First-principles data

SeO₂ [#26], biaxially strained by +1% in the (001) plane / PBE+D3(BJ) / lattice constant a 5.205 Å / lattice constant b 4.596 Å / lattice constant c 7.462 Å / density 4.129 g/cm³ / mean distance to the nearest neighbour 1.705 Å / shortest distance from Se to its first shell of neighbours 1.638 Å [experimental value: unstrained SeO2 (selenolite, tetragonal, P42/mbc): density = 4.161 g/cm³ (299 K, X-ray diffraction)]
GeScSbSe4 [I-4m2], +2.4% uniaxial strain along [001], other dimensions held / r2SCAN (remark: doubtful: the gap is so narrow that the bands may be crossed or inverted) / computed smallest direct gap 0.179 eV
Sr₂TiMnO₆ [#123], uniaxially strained by +1.2% along [110] / PBEsol (remark: not the ground state) / lattice constant a 3.867 Å / lattice constant c 7.615 Å / density 5.455 g/cm³ / mean distance to the nearest neighbour 2.060 Å / shortest distance from Ti to its first shell of neighbours 1.933 Å / longest distance from Ti to its first shell of neighbours 1.949 Å
Fe₃RhN [#221] / PET-OMat-S (machine-learned potential) / formation energy -0.09 eV/atom
Ni2Zn3Ge [Fd-3m] / PBE / magnetic moment 0.00 μB/atom
In₇GaTe₄Se₄ [#6], uniaxially strained by +1% along [100] / PBE0@PBE (remark: doubtful: a single step from semilocal orbitals may not be sound here) / computed band gap 1.12 eV
ordered V₃Si₀.₅Ge₀.₅ [#187] / PET-OMAD-S (machine-learned potential) / formation energy -0.29 eV/atom
trigonal Se / PET-MAD-S 1.6 (machine-learned potential) / volume 31.3 Å³/atom [experimental value: volume = 26.10 Å³/atom (diffraction)]
InVP2Cl2 [Pm], +1% biaxial strain in the (100) plane, other dimensions held / LDA / largest spin moment on one atom 2.112 μB
CsCl-type TiRu / PBEsol / density of states within about 0.2 eV of the Fermi level 0.262 states/eV per atom / mean Fermi velocity 6.906 10⁵ m/s / Drude plasma energy (mean over directions) 4.975 eV / resistivity times mean free path, ρλ (mean over directions) 14.51 10⁻¹⁶ Ω m²
Cu5S4Te [Cm] / r²SCAN+D4 / density of states within about 0.2 eV of the Fermi level 0.731 states/eV per atom
TaN [P63mc] / MACE-MPA-0 (machine-learned potential) (remark: doubtful: it relaxed to a cell whose proportions differ from the given one's by over 8%) / energy relative to the P-62m structure 202.2 meV/atom
MgInAlO₄ [#74], uniaxially strained by +2% along [001] / SevenNet-0+D3(BJ) (machine-learned potential) / volume 11.4 Å³/atom
KNa₂SbI₆ [#83] / PBE / hole mass (harmonic mean over directions) 1.073 m_e
ZrTaSiSn [#47], pressure: 12 GPa / PBE / volume 17.8 Å³/atom
ordered Ge₀.₅Si₂.₅N₄ [#6], biaxially strained by -1.5% in the (001) plane / PBE / computed smallest direct gap 4.144 eV
cubic SrZrO3 [Pm-3m], at 5 GPa / RPBE (remark: without LO-TO splitting) / highest zone-center phonon 567 cm-1
Lu₂TaNbO₈ [#3], uniaxially strained by -2.25% along [100] / WC / computed smallest direct gap 3.793 eV
Ga2PSb [P-4m2], P-4m2 order with 17% unlike pairs / HSE06@PBE / computed band gap 0.75 eV
ordered CdSe₀.₅Te₀.₅ [#160], biaxially strained by +1% in the (0001) plane / bond-order (force field) / energy relative to the unstrained cell 1.657 meV/atom / mean in-plane stress, positive in tension 0.834 GPa
BaCaTi₂O₆ [#123], [110]–[001] shear strain: +2.25% / rev-vdW-DF2 / electron effective mass 0.55 m_e
CaCdSi₂O₆ [#15], in the CaZnSi₂O₆ lattice / PBEsol+D3(BJ) / computed smallest direct gap 4.221 eV
Cs2Au2Br5F [Fmm2] / PBE / formation energy -1.11 eV/atom
InGaPSb [#25], biaxially strained by -2.4% in the (100) plane / PBEsol / longest distance from Sb to its first shell of neighbours 2.737 Å / strain normal to the (100) plane 1.805 %
SrAl2HfO6 [P4/mmm], at 6 GPa / PBE / lowest optical phonon at the zone centre (negative if imaginary) -212.6 cm⁻¹
K₂H₂OS [#6] / PBEsol (remark: doubtful) / hole mass (harmonic mean over directions) 2.529 m_e
GdCrB₄ [#55] / PBE+U / lattice constant a 5.973 Å / lattice constant b 11.54 Å / lattice constant c 3.478 Å
Pd2Ni2SiGe3 [Pm] / PBE / lattice constant a 5.642 Å / lattice constant b 3.471 Å / lattice constant c 6.045 Å / density 8.082 g/cm³ / mean distance to the nearest neighbour 2.393 Å / β of the conventional cell 90.34 °
Cd₃Hg₂S₃Se₂ [#160], biaxially strained by -0.5% in the (0001) plane / r2SCAN (remark: without LO-TO splitting) / highest zone-center phonon 286 cm-1
wurtzite AlN [P63mc] / r2SCAN / computed band gap 4.91 eV [experimental value: band gap = 6.02 eV]
GeHfO4 [P-6m2] / SevenNet-0 (machine-learned potential) / volume 25.6 Å³/atom [experimental value: GeHfO4 (I41/a): volume = 10.34 Å³/atom (diffraction)]
ordered GaP₀.₂₅As₀.₇₅ [#121], biaxially strained by -1.5% in the (001) plane / GFN1-xTB (tight binding) / energy relative to the unstrained cell 3.090 meV/atom / mean in-plane stress, positive in tension -1.427 GPa